First-principles data

Q: What does TASK give for Ba$_{2}$HfO$_{4}$ (#139)?
A: The theoretical smallest direct gap is 4.964 eV.

Q: What does LDA give for HfZrSnS6 (P3m1)?
A: The theoretical smallest direct gap is 1.508 eV.

Task: estimate the r2SCAN result for 4H-SiC (P63mc) (+2.4% biaxial strain in the (0001) plane).
Answer: theoretical smallest direct gap 3.740 eV
Experiment gives unstrained SiC (3C, F-43m) a smallest direct gap of 6.0 eV (298 K).

Task: estimate the GW (G0W0 from LDA) result for SrTiO$_{3}$ (strontium titanate) (#99).
Answer: theoretical smallest direct gap 3.909 eV
Experiment gives SrTiO3 (Pm-3m) a smallest direct gap of 3.74 eV (photoelectrolysis quantum efficiency).

Task: estimate the PBE result for InB$_{2}$AlN$_{4}$ (#115).
Answer: theoretical smallest direct gap 1.708 eV

Task: estimate the HSE06 result for Ba$_{2}$LaAsO$_{6}$ (#225).
Answer: theoretical smallest direct gap 5.626 eV

Task: estimate the r2SCAN result for Mg3Zn5Te8 (Pmm2) (Pmm2 order with 58% unlike pairs).
Answer: theoretical smallest direct gap 2.131 eV

Task: estimate the GW (G0W0 from PBE) result for cubic perovskite lead metastannate.
Answer: theoretical smallest direct gap 4.260 eV
Measurements on PbSnO3 (Fd-3m) find a band gap of 2.8 eV (powder, UV-vis diffuse reflectance).

Q: What does PBE0@PBE give for M'-yttrium tantalate (#13) (biaxial ε$_{∥}$ = +3%, (100) plane)?
A: The theoretical smallest direct gap is 6.998 eV.
Experimentally, unstrained YTaO4 (C2/c) has an optical gap of 5.0 eV (single crystal, absorption edge from Tauc plots of polarized transmittance).

Q: What does LAK give for Sc$_{2}$BiAlO$_{6}$ (#146)?
A: The theoretical smallest direct gap is 3.139 eV.

Task: estimate the WC result for PbSbAsO$_{6}$ (#149) (biaxial ε$_{∥}$ = +2.4%, (0001) plane).
Answer: theoretical smallest direct gap 1.973 eV

Task: estimate the PBE+D3(BJ) result for Mo$_{4}$S$_{4}$SeTe$_{3}$ (#6).
Answer: theoretical smallest direct gap 0.995 eV